Computed values

CdHgS2 (space group P3m1), +1.6% biaxial strain in the (10-10) plane / Stillinger-Weber (force field) / strain energy: 4.738 meV per atom / mean biaxial stress (tension positive): 1.890 GPa
MoS2, atomically thin sheet, +1.2% in-plane biaxial strain / Stillinger-Weber (force field) / strain energy: 3.238 meV per atom / mean in-plane 2D stress (positive = tensile): 1.495 N/m
Ni2Ag3Cu2Ga (space group Pmmm), at 12 GPa / PBE / a-axis lattice constant: 3.735 Å / b-axis length: 3.935 Å / c-axis lattice parameter: 7.134 Å / density: 10.10 g/cc / average nearest-neighbor distance ⟨d_NN⟩: 2.561 Å / shortest Cu–X distance (X in the first shell): 2.567 Å
8H-ZnS, +2% equibiaxial strain in (0001), other strain components zero / HSE06@PBE / calculated band-gap energy: 3.15 eV [measured: unstrained ZnS (8H, P63mc): band gap = 3.83 eV]
PbAl2ZrO6 (space group I-42m) / SevenNet-l3i5 (machine-learned potential) / volume per atom: 10.6 A^3/atom
NbS2Cl2 (space group C2/m), -0.8% uniaxial strain along [100] / PBE+D3(BJ) / calculated band-gap energy: 1.30 eV [measured: unstrained NbS2Cl2 (C2/m): band gap = 1.89 eV (single crystal, 298 K, indirect, optical absorption)]
MoW3 (space group Fm-3m), -1% biaxial strain in the (001) plane / optB88-vdW / strain energy: 5.596 meV per atom / mean biaxial stress (tension positive): -5.763 GPa
KYCr2O6 (space group P-6m2) / MACE-MPA-0 (machine-learned potential) / lowest optical phonon frequency at Γ (imaginary shown as negative): -246.0 cm⁻¹
Ba2Ca2Fe2Al3 (space group P63/mmc) / PBE / volume per atom: 26.6 A^3/atom
ordered HgSe0.4Te0.6 (space group Cm) / Stillinger-Weber (force field) / arithmetic mean of the Voigt and Reuss shear moduli: 15.70 GPa / Hill-averaged Young's modulus: 42.24 GPa
Y2Sc2GaN5 (space group R3m), using the Y2Sc2InN5 cell parameters / PBEsol / calculated band-gap energy: 0.47 eV
Sr2ZrNbO6 (space group P4/mmm), under 4.5 GPa / PBE / relative volume change: -2.601 %
V6Ni7Si2 (space group Fd-3m) / PBE / largest on-site spin moment: 0.180 μ_B
RbLuSe2 (space group R-3m), under +6.75% shear between [11-20] and [1-100] / revPBE+D3 / calculated E_g (direct): 2.545 eV
BaCaZr2O6 (space group Pmm2) / r2SCAN (remark: doubtful: it includes the strain energy of another functional's geometry) / enthalpy of formation: -3.56 eV atom⁻¹
Hf2V2Si3Ge (space group Pm) / PBEsol / density of states within about 0.2 eV of the Fermi energy: 0.556 states/eV per atom
CuPt-ordered In0.5Ga0.5Sb / PBEsol / density: 5.622 g/cc / average nearest-neighbor distance ⟨d_NN⟩: 2.695 Å / a-axis lattice constant: 4.467 Å / c-axis lattice parameter: 21.95 Å / mean distance between the antimony site and the 4 closest atoms: 2.740 Å
Ba2HgFeS4 (space group P4/mmm) / PBEsol / lowest optical phonon frequency at Γ (imaginary shown as negative): 35.47 cm⁻¹
ordered Mg0.5Zn0.5Cl2 (space group P2/m) / PBEsol+D3 / volume per atom: 21.0 A^3/atom
MgCd2S3 (space group P63mc), under 4.5 GPa / r2SCAN / volume per atom: 23.0 A^3/atom
ordered Mg0.5Zn0.5O (space group P4/mmm), -3% (001) biaxial strain / PBEsol / strain energy: 18.33 meV per atom / mean biaxial stress (tension positive): -10.84 GPa
YHf2Zr (space group P-6m2) / PBEsol / bulk modulus B: 86 GPa
Ti2CuAl (space group Cmmm) / PBE / density of states within about 0.2 eV of the Fermi energy: 1.050 states/eV per atom / average v_F: 2.981 10⁵ m/s
Hg2ClI (space group I4mm) / SevenNet-0 (machine-learned potential) / enthalpy of formation: -0.49 eV atom⁻¹
ordered Sn0.125Si0.875C (space group P3m1), uniaxial strain ε = -2% along [0001] / MACE-MPA-0+D3(BJ) (machine-learned potential) / volume per atom: 10.9 A^3/atom
antifluorite Mg2Si / PBEsol / longitudinal sound velocity v_l (polycrystalline): 7.670 km s⁻¹ / transverse elastic wave velocity in the polycrystal: 4.799 km s⁻¹ / Debye characteristic temperature from elastic data: 569.7 K [measured: Debye temperature = 570 K (from elastic constants, resonant ultrasound)]
ordered NbW0.5Mo0.5 (space group Pmm2), under 12 GPa / PBE / a-axis lattice constant: 3.176 Å / b-axis length: 4.495 Å / c-axis lattice parameter: 9.017 Å / density: 12.01 g/cc / average nearest-neighbor distance ⟨d_NN⟩: 2.733 Å / shortest W–X distance (X in the first shell): 2.742 Å
cubic PbTiO3 (space group Pm-3m), initial space group: Pm-3m / PBE (remark: doubtful: it includes the strain energy of another functional's geometry) / relative energy E_rel (reference: P4mm structure): 35.63 meV per atom
anhydrite (CaSO4) (space group Cmcm), +0.5% (100) biaxial strain / r²SCAN+rVV10 / CBM effective mass: 0.52 mₑ
Ti2TaNi2Al11 (space group P4mm), +1% (100) biaxial strain / PBE / density of states within about 0.4 eV of the Fermi energy: 0.411 states/eV per atom / strain energy: 1.799 meV per atom / mean biaxial stress (tension positive): 2.020 GPa
CoPdNi2 (space group Pmm2), +1.2% (010) biaxial strain / PET-OMat-S (machine-learned potential) / volume per atom: 12.3 A^3/atom
Pt3GeSe4, atomically thin sheet / HSE06@PBE (remark: doubtful: the step to a band edge, which was taken from another method's bands, may not hold here) / calculated E_g (direct): 0.859 eV